Calculated properties

La$_{3}$In$_{2}$Ga in P-3m1; DFT (PBEsol); atomic volume 28 Å³/atom
Na$_{2}$RhO$_{2}$F in P-3m1; rSCAN; theoretical minimum direct band gap 1.998 eV
CuAg in Fd-3m; EAM (force field) (remark: without LO-TO splitting); highest Γ-point phonon frequency 232 cm^-1
lime (CaO), uniaxial strain ε = -0.8% along [110]; DFT (r2SCAN) (remark: without LO-TO splitting); highest Γ-point phonon frequency 292 cm^-1 [experimental value: unstrained CaO (Fm-3m): highest zone-centre phonon = 295 cm⁻¹ (infrared dielectric response)]